A neutral oxygen vacancy defect (next to 1 Nb) in tetragonal La2NbO5 (space group No. 87) (32-atom cell) was studied in DD-r²SCANH (remark: doubtful: the moment doesn't fit the electron count, so bands are partly filled on this k-mesh), where its calculated widest gap near the Fermi level equals 0.404 eV, its calculated gap between filled and empty levels equals 0.000 eV, its net spin moment of the cell equals 1 μB and its largest spin moment on one atom equals 0.127 μB.
Experiment gives KCuHfS3 (Cmcm) an optical gap of 1.7 eV (roughly, at an unstated temperature, by diffuse reflectance, on a powder). A neutral copper vacancy defect in orthorhombic KCuHfS3 (space group No. 63) (36-atom cell) was studied in HSE06 hybrid DFT, where its calculated widest gap near the Fermi level equals 1.583 eV and its calculated gap between filled and empty levels equals 0.000 eV.